First-principles data

Compound	Space group	Case	experimental value	Functional	Remark	Result
LuCrB$_{4}$	Cmmm	-	-	revTPSS	doubtful: it includes the strain energy of another functional's geometry	formation energy from the elements -0.8 eV atom⁻¹
MnNi$_{3}$	I4/mmm	-	MnNi3 (Cu3Au type, Pm-3m): saturation moment per atom 1.1 μB (0 K, ordered state)	GGA-PBEsol	-	net magnetization 1.1 μ_B/atom
6R-TaSe2	R3m	at 4.5 GPa	TaSe2 (P63/mmc) at ambient pressure: volume 21.67 Å³/atom (diffraction)	DFT-LDA	-	volume 19 A^3/atom
WCoNi$_{2}$	I4/mmm	-	-	PET-OMat-S (machine-learned potential)	-	volume 12 A^3/atom